DFT results

As2O3 in P42/mbc by PBE -> computed E<sub>g</sub> (direct) 1.87 eV; vs measured: As2O3 (monoclinic, P21/c): band gap 4.0 eV
Ba<sub>2</sub>BiO<sub>3</sub>I in P4/nmm, no. 129 by HSE06 -> computed E<sub>g</sub> (direct) 1.86 eV
Si<sub>2</sub>As<sub>2</sub>Te in Cc, no. 9 by HSE06 -> computed E<sub>g</sub> (direct) 1.48 eV
LuScF<sub>6</sub> in Fm-3m, no. 225 by HSE06 -> computed E<sub>g</sub> (direct) 9.45 eV
CaO in P6<sub>3</sub>/mmc, no. 194 by r²SCAN -> computed E<sub>g</sub> (direct) 3.63 eV; vs measured: CaO (NaCl structure, Fm-3m): smallest direct gap 6.88 eV (2 K, at X)
monoclinic Gd<sub>2</sub>SiO<sub>5</sub> by r²SCAN -> computed E<sub>g</sub> (direct) 4.71 eV; vs measured: band gap 5.95 eV
K<sub>4</sub>MgZnSn<sub>2</sub> in C2/m, no. 12 by HSE06 -> computed E<sub>g</sub> (direct) 0.89 eV
LaY<sub>3</sub>I<sub>6</sub> in Cm, no. 8 by HSE06 -> computed E<sub>g</sub> (direct) 1.02 eV
KAgPtO<sub>2</sub> in Cmcm, no. 63 by HSE06 -> computed E<sub>g</sub> (direct) 2.46 eV, mass density 7.43 g/cm^3
Au3TeBr in R3m by HSE06 -> computed E<sub>g</sub> (direct) 2.89 eV
SrCaZnN<sub>2</sub> in I4mm, no. 107 by r2SCANh -> computed E<sub>g</sub> (direct) 1.79 eV, mass density 4.19 g/cm^3
K<sub>2</sub>Mn<sub>5</sub>Cl<sub>12</sub> in C2/m, no. 12 by r2SCAN+U+rVV10 -> computed E<sub>g</sub> (direct) 4.06 eV
CaGeO<sub>3</sub> in C2/c, no. 15 by r2SCANh -> computed E<sub>g</sub> (direct) 4.91 eV, mass density 4.01 g/cm^3; vs measured: CaGeO3 (perovskite, Pnma): density 5.17 g/cm³
Ca<sub>3</sub>Fe<sub>2</sub>O<sub>5</sub>Br<sub>2</sub> in Imm2, no. 44 by r2SCAN+rVV10 -> computed E<sub>g</sub> (direct) 1.77 eV
La2ReO5 in I4/m by HSE06 -> computed E<sub>g</sub> (direct) 2.15 eV
double perovskite Sr<sub>2</sub>CuWO<sub>6</sub> by r2SCAN+rVV10 -> computed E<sub>g</sub> (direct) 0.92 eV
Rb<sub>3</sub>TlF<sub>6</sub> in I4/mmm, no. 139 by HSE06 -> computed E<sub>g</sub> (direct) 5.87 eV
LuOI in P4/nmm by HSE06 -> computed E<sub>g</sub> (direct) 4.60 eV
NbSeSCl<sub>2</sub> in C2/m, no. 12 by HSE06 -> computed E<sub>g</sub> (direct) 2.17 eV
KFe<sub>2</sub>(PO<sub>4</sub>)<sub>2</sub> in R-3, no. 148 by r²SCAN -> computed E<sub>g</sub> (direct) 1.26 eV
CuIn<sub>3</sub>SnP<sub>4</sub> in R3m, no. 160 by HSE06 -> computed E<sub>g</sub> (direct) 0.51 eV
RbMnCl<sub>4</sub> in R-3, no. 148 by HSE06 -> computed E<sub>g</sub> (direct) 2.59 eV, mass density 2.62 g/cm^3
CdFeS<sub>2</sub> in P-4m2, no. 115 by HSE06 -> computed E<sub>g</sub> (direct) 2.69 eV
K<sub>2</sub>LiScP<sub>2</sub> in Pccm, no. 49 by HSEsol -> computed E<sub>g</sub> (direct) 1.96 eV, mass density 2.14 g/cm^3, energy above the lowest-energy combination of other phases 9 meV atom⁻¹